Simulation summary

r2SCAN+rVV10 predicts that Bi$_{2}$K$_{2}$PaS$_{6}$ (C2/m) has a volume per atom of 29.1 Å³/atom.

r2SCAN+U predicts that Pb2CoTeO6 (P-1) has a volume per atom of 12.9 Å³/atom. As measured, Pb2CoTeO6 (Fm-3m) has a volume of 12.82 Å³/atom (diffraction).

r2SCAN meta-GGA predicts that Au$_{5}$Zn (C2/m) has a volume per atom of 17.0 Å³/atom.

r2SCAN meta-GGA predicts that CsCl-type AgSc has a volume per atom of 19.9 Å³/atom. Experiment gives it a volume of 19.86 Å³/atom (diffraction).

r2SCAN+rVV10 gives BeF$_{12}$Sb$_{2}$ (P1) a volume per atom of 12.5 Å³/atom.

r2SCAN+rVV10 gives C$_{6}$H$_{18}$O$_{6}$P$_{3}$RuS$_{6}$ (C2/c) a volume per atom of 11.9 Å³/atom. Experiment gives it a volume of 12.72 Å³/atom (298 K, diffraction).

r2SCAN meta-GGA predicts that Au$_{2}$Sc$_{3}$Sn (Cmmm) has a volume per atom of 20.4 Å³/atom.

r2SCAN meta-GGA gives Au$_{5}$Ca$_{6}$Pd (Cmmm) a volume per atom of 23.1 Å³/atom.

r2SCAN meta-GGA gives As$_{2}$BiP$_{3}$Sc$_{6}$ (C2/m) a volume per atom of 20.6 Å³/atom.

r2SCAN meta-GGA gives BaIn$_{5}$ (P6/mmm) a volume per atom of 29.6 Å³/atom.

r2SCAN+U+rVV10 predicts that VTiCsBr6 (C2) has a volume per atom of 35.6 Å³/atom.

r2SCAN+rVV10 gives MnTe$_{8}$Ti$_{4}$ (R$\bar{3}$m) a volume per atom of 27.0 Å³/atom.

r2SCAN meta-GGA gives MgSr$_{7}$ (Fm$\bar{3}$m) a volume per atom of 52.0 Å³/atom.

r2SCAN meta-GGA gives Cu$_{2}$HfIn$_{2}$Pt$_{2}$Zr (P$\bar{4}$m2) a volume per atom of 17.1 Å³/atom.

r2SCAN meta-GGA predicts that WFe2B (Cmcm) has a volume per atom of 10.6 Å³/atom.

r2SCAN meta-GGA predicts that CaCu$_{3}$F$_{12}$Li$_{4}$ (Im$\bar{3}$) has a volume per atom of 9.8 Å³/atom.